Simulation summary

CeB6 (space group Pm-3m) by BEEF-vdW -> a 4.132 angstrom; vs lab value: a = 4.141 Å (cubic hexaboride)
CaC2-type LuC₂ (space group I4/mmm) by vdW-DF-cx -> a 3.523 angstrom, lattice constant c 6.014 angstrom; vs lab value: a = 3.563, c = 5.964 Å (diffraction)
wurtzite-stannite Li₂CdGeS₄ by r2SCAN+D3 -> a 7.734 angstrom, b lattice parameter 6.784 angstrom, lattice constant c 6.357 angstrom; vs lab value: a = 7.737, b = 6.85, c = 6.369 Å (single crystal, 295 K, single-crystal X-ray diffraction, on the paper's own axes)
YNiAl₂ (space group Cmcm) by PBE0 -> a 4.027 angstrom, b lattice parameter 10.299 angstrom, lattice constant c 6.811 angstrom